Formula; Symmetry; Theory; Result; measured
Ba2MgMoO6; Fm-3m; DFT-HSE06; "computed smallest valence-to-conduction band separation at the same k-point 3.62 eV; volumetric mass density 6.19 g cm⁻³"; band gap 2.7 eV (powder, diffuse reflectance)
K2LiNi3O8; Pm, #6; r2SCAN+U; atomic volume 12 Å³/atom; -
SrSi2; P-3m1, #164; DFT-PBE; "volumetric mass density 3.37 g cm⁻³; ΔE vs. competing phases 4 meV atom⁻¹; cohesive energy E_c 3.94 eV per atom; electronic DOS g(E_F) 0.205 per eV per atom"; SrSi2 (phase not stated): density 3.35 g/cm³ (cubic)
Ba2Ni3Pd12Ag2; R-3m, #166; DFT-r2SCAN; E_form -0.2 eV per atom; -